When Tl₃SbS₄ (space group P1̄) is calculated with r²SCAN, the net magnetic moment is 0.0 μB per atom.
When Rb₂SiOSe₂ (space group C2/m) is calculated with HSEsol, the net magnetic moment is 0.0 μB per atom.
We ran r²SCAN on Ba₃Ge₁₅Si₈ (space group R3c) and found that its net magnetic moment is 0.0 μB per atom.
When Na3P11 (space group Pbcn) is calculated with r²SCAN, the net magnetic moment is 0.0 μB per atom.
We ran r²SCAN on Sn₄Mn₆HfAs₂ (space group P6/mmm) and found that its net magnetic moment is 0.0 μB per atom.
We ran r²SCAN on WV₃TaHf (space group P6₃mc) and found that its net magnetic moment is 0.0 μB per atom.
When CaSn2I6 (space group R-3m) is calculated with r2SCAN+rVV10, the net magnetic moment is 0.0 μB per atom.
When TaO₄B (space group Pmn2₁) is calculated with r²SCAN, the net magnetic moment is 0.0 μB per atom.
We ran r²SCAN on TaW2Ni2C3 (space group I4/mmm) and found that its net magnetic moment is 0.0 μB per atom.
When MgAgAs (space group F-43m) is calculated with HSEsol, the net magnetic moment is 0.0 μB per atom.
When Al₂LaNa₃P₄ (space group P2/m) is calculated with r²SCAN, the net magnetic moment is 0.0 μB per atom.
We ran r²SCAN on NaLi3TeO5 (space group P-1) and found that its net magnetic moment is 0.0 μB per atom.
When AuNiCs₂O₄ (space group Amm2) is calculated with r2SCAN+U, the net magnetic moment is 0.0 μB per atom.
When tetragonal LaOCl (space group P4/nmm) is calculated with r²SCAN, the net magnetic moment is 0.0 μB per atom.
When ThSe₂ (space group Pnma) is calculated with HSEsol, the net magnetic moment is 0.0 μB per atom.
When PdNa₃O₂ (space group Ibam) is calculated with r²SCAN, the net magnetic moment is 0.0 μB per atom.
We ran r²SCAN on Hg₂SiO₆C (space group Pmc2₁) and found that its net magnetic moment is 0.0 μB per atom.
When MnFeRuSi (space group F-43m) is calculated with r2SCAN+rVV10, the net magnetic moment is 0.0 μB per atom.
We ran r²SCAN on orthorhombic YLaO₃ and found that its net magnetic moment is 0.0 μB per atom.
We ran r2SCAN+rVV10 on Cs2GeI2Br4 (space group I4/mmm) and found that its net magnetic moment is 0.0 μB per atom.
When Li2TcI6 (space group C2/m) is calculated with optB88-vdW, the net magnetic moment is 0.0 μB per atom.
We ran GGA-PBE on Mn2CoGa (space group R-3m) and found that its net magnetic moment is 0.0 μB per atom. Experiment gives Mn2CoGa (F-43m) a saturation moment per atom of 0.505 μB (polycrystal, SQUID magnetometry at 5 K in 5 T).
When CrRh6SnC (space group F-43m) is calculated with GGA-PBE, the net magnetic moment is 0.3 μB per atom.
We ran r2SCAN+U on NiRhF6 (space group R-3) and found that its net magnetic moment is 0.4 μB per atom.
We ran r²SCAN on Li2MgS2 (space group P42/mcm) and found that its net magnetic moment is 0.0 μB per atom.
We ran r2SCAN+rVV10 on RuTe₂ (space group P3̄m1) and found that its net magnetic moment is 0.0 μB per atom.
When RuCsO₄ (space group Pnma) is calculated with r²SCAN, the net magnetic moment is 0.0 μB per atom.
We ran GGA-PBE on orthorhombic NaClO₄ and found that its net magnetic moment is 0.0 μB per atom.
When Cr₂KO₄ (space group P2₁/m) is calculated with r²SCAN, the net magnetic moment is 0.7 μB per atom.
When CrMoB₈ (space group P2/m) is calculated with GGA-PBE, the net magnetic moment is 0.0 μB per atom.
We ran r²SCAN on SiOBr2 (space group P-4) and found that its net magnetic moment is 0.0 μB per atom.
We ran r²SCAN on KCrSnS4 (space group Pm) and found that its net magnetic moment is 0.0 μB per atom.